Calculated properties

| Compound | Symmetry | Case | Functional | Remark | Computed band gap [eV] | experiment |
|---|---|---|---|---|---|---|
| In4PSb3 | I-42m | - | AM05 | - | 0.00 | - |
| VMgO$_3$ | R$\bar{3}$ | spins ferromagnetic | HSE | - | 2.53 | - |
| PbN₃Br | P2₁/m, #11 | - | GW (G0W0@r2SCAN) | - | 4.27 | - |
| GaNbTiC | P$\bar{6}$m2 | - | HSE | - | 0.00 | - |
| ordered Pb$_2$SnS$_{1.5}$Se$_{1.5}$ | Cm | -1.5% biaxial strain in the (100) plane | r2SCANh+SOC | - | 0.38 | - |
| NpGa3 | Pm-3m | - | HSE | - | 0.00 | - |
| C$_3$H$_7$PO$_2$ | P$\bar{1}$ | at 4 GPa | HSE06+D3 | - | 5.17 | - |
| Mg$_6$FeGe$_2$ | P$\bar{6}$2m | - | r2SCAN+SOC | - | 0.00 | - |
| Al$_5$Cu$_2$Ag | Cm | - | GGA-PBEsol | - | 0.00 | - |
| GaV$_2$C MAX phase | - | +1% uniaxial strain along [1-100] | HSE | - | 0.00 | - |
| Cu$_4$SmLaMg$_2$ | P$\bar{6}$m2 | -1% uniaxial strain along [0001] | GGA-PBEsol | - | 0.00 | - |
| mercury sulfide | P3m1 | - | HSE | - | 0.41 | HgS (phase not stated): band gap 2.0 eV (pigment vermilion) |
| Al$_4$RhNi$_2$ | R$\bar{3}$m | on the lattice of Ir2RhAl4 | N12 | - | 0.00 | - |
| ordered Ta$_{0.5}$Nb$_{0.5}$N | Imm2 | -2% biaxial strain in the (001) plane | LDA | - | 0.18 | - |
| Mg2HfAl | P4/mmm | on the lattice of Mg2HfIn | GGA-PBEsol | - | 0.00 | - |
| Hf4Zr2FeAs2 | Amm2 | -3% uniaxial strain along [010] | LDA | - | 0.00 | - |
| Pb$_2$CaTe$_3$ | Immm | - | HSE | - | 1.63 | - |
| SnS | P21/m | +1% biaxial strain in the (001) plane | TASK | - | 1.11 | unstrained SnS (orthorhombic (GeS-type, Pnma)): band gap 1.16 eV (single crystal, 20 K, x-polarised optical absorption) |
| In$_5$IrYb | P4/mmm | - | HSE | 4f levels left out | 0.00 | - |
| ordered GeSe$_{0.25}$Te$_{0.75}$ | Pm | at 4 GPa | HSE | - | 0.39 | - |
| vacancy-ordered double perovskite rubidium hexachloroplatinate | - | +1% biaxial strain in the (001) plane | r²SCAN | - | 2.14 | - |
| ordered Hf$_{0.5}$Zr$_{0.5}$O$_2$ | Cmmm | - | DD-RSH-CAM | - | 6.42 | - |
| AlTi$_5$ZrP$_2$ | Amm2 | on the lattice of ZrTi5AlAs2 | r²SCAN | - | 0.00 | - |
| Hg$_2$Cd$_4$SeTe$_5$ | Cm | - | WC | doubtful: the gap is so narrow that the bands may be crossed or inverted | 0.10 | - |
| PtSe$_2$O$_6$F$_2$ | P$\bar{3}$ | - | HSE | - | 0.00 | - |
| HfLa$_2$CaO$_6$ | R$\bar{3}$ | - | GGA-PBEsol | - | 4.44 | - |
| ordered Zr$_{0.75}$Ti$_{0.25}$Sb | P3m1 | - | GGA-PBEsol | - | 0.00 | - |
| C$_{14}$H$_{14}$N$_4$O$_6$ | P$\bar{1}$ | - | GW (G0W0@PBE) | - | 4.43 | - |
| ordered Cs$_{0.5}$Rb$_{1.5}$MgSn | Pm | - | HSE12s | - | 0.53 | - |
| Al$_5$As$_3$Se$_3$ | Pmm2 | at 0.5 GPa | r²SCAN | - | 1.63 | - |
| Hf$_3$S$_4$Te$_2$ | P$\bar{3}$m1 | - | LDA | - | 0.00 | - |
| chalcopyrite AgAlSe2 | I-42d | +0.5% biaxial strain in the (001) plane | mTASK | - | 3.04 | unstrained AgAlSe2 (chalcopyrite, I-42d): band gap 2.55 eV |